Benchmark for C26H28N4O2 (P21/c)

Volume: calculated: rVV10 8.867 Å³/atom; PET-OMat-S+D3(BJ) (machine-learned potential) 9.007 Å³/atom; r²SCAN+D3(BJ) 8.833 Å³/atom | experiment: 9.32 Å³/atom (243 K, diffraction)